First-principles data

DFT (PBEsol) gives hexagonal VWP2 (space group P63/mmc, no. 194) a ΔEf of -0.76 eV atom⁻¹.

optB86b-vdW gives orthorhombic TaNbSe2Cl2 (space group Pmn21, no. 31) a ΔEf of -1.14 eV atom⁻¹.

DFT (r2SCAN) predicts that rhombohedral NaLiBi2Te4 (space group R-3m, no. 166) (remark: without LO-TO splitting) has a maximum zone-center phonon frequency (no LO-TO splitting) of 227 cm⁻¹.

a learned potential, on a structure that the potential relaxed and DFT didn't predicts that Pb3CO5 (space group P-4n2) has a MLIP-relaxed volume (no DFT relaxation) of 20.34 Å³/atom, a formation energy from a machine-learning potential on its own relaxed structure without DFT relaxation of -1.232 eV atom⁻¹ and a MLIP energy above competing phases (MLIP-relaxed structure, no DFT relaxation) of 105 meV atom⁻¹. Experimentally, Pb3CO5 (Pnma) has a volume of 16.12 Å³/atom (diffraction). Experimentally, Pb3CO5 (Pnma) has a formation enthalpy of -273 kcal/mol, or -1.32 eV/atom (298 K).

DFT (r2SCAN) predicts that Ba2(BH4)As (space group R3m) has a r2SCAN electronic dielectric constant of 5.33.

Boltzmann equation in PET-MAD, on a structure that the potential relaxed and DFT didn't predicts that monoclinic CsIn3Ga2Te8 (space group C2/m, no. 12) (temperature: 300) has a mean lattice thermal conductivity κL at room temperature (BTE, machine learning potential) of 0.46 W m-1 K-1, a MLIP-BTE lattice thermal conductivity κL in the best-conducting direction at room temperature of 0.87 W m-1 K-1, a smallest eigenvalue of κ_lat (ML potential, phonon BTE, T = 300 K) of 0.16 W m-1 K-1, a ratio of maximum to minimum directional lattice thermal conductivity at room temperature from the Boltzmann transport equation with a machine learning interatomic potential of 5.29, a mean lattice contribution to the thermal conductivity at room temperature with all elements monoisotopic (Boltzmann equation, machine-learnt potential) of 0.46 W m-1 K-1 and an average phonon broadening relative to mode frequency at room temperature from the BTE with a machine-learning force field of 5.7 %.

DFT (r2SCAN) predicts that pyrite-type PtSb2 has an average C_abs/V of a small sphere in water (λ = 400–700 nm) of 7.0 μm² per μm³.

DFT (r2SCAN) predicts that triclinic MgIn2Se4 (space group P-1, no. 2) has a volume of 28.1 Å³/atom.

DFT (PBE) predicts that hexagonal LaAg2Al3 (space group P6/mmm, no. 191) has a ΔEf of -0.39 eV atom⁻¹.

r²SCAN+rVV10 predicts that HfSiSe (space group P4/nmm) has a planar-surface αs of 53 %, a LSPR quality factor −ε′/ε″ (λ = 633 nm) of 0.00, a spectral reflectance at 633 nm of 38 % and a light transmittance τv for a 10-nm-thick layer of 35 %.

DFT (r2SCAN) gives HfReOs (space group Imma) a net spin moment of 0.00 μ_B/atom.

hybrid DFT (HSE06) predicts that orthorhombic Rb2Li2ZrTe4 (space group Ibam, no. 72) has a computed VBM–CBM gap of 2.55 eV.